Computed values

[TPSSh] Mg4Cd2TeSe5 in P1, No. 1: calculated energy band gap = 2.57 eV
[LDA] YScS2 in P4/mmm, No. 123: calculated energy band gap = 0.00 eV
[HISS+SOC] NbAs2 in C2/m, No. 12, ε_biax = -1.5% in the (100) plane: calculated energy band gap = 0.00 eV; vs experiment: unstrained NbAs2 (C2/m): band gap 0 eV (a metal, no gap)
[HISS] CaGeN in P4/nmm, +3% uniaxial strain along [001], other dimensions held: calculated energy band gap = 0.00 eV
[rev-vdW-DF2] 2H-SnS2 in P-3m1, No. 164, shear strain of +2.25% between the [0001] and [11-20] directions: calculated energy band gap = 1.14 eV; vs experiment: unstrained SnS2 (P-3m1): band gap 2.2 eV (298 K, direct)
[BLYP] SrCaC2O6 in R-3, No. 148: calculated energy band gap = 4.96 eV
[HSE06] Lu3Bi2SbO6 in C2/m: calculated energy band gap = 0.00 eV
[MGGAC] ScGaN2 in P2/m, No. 10: calculated energy band gap = 1.96 eV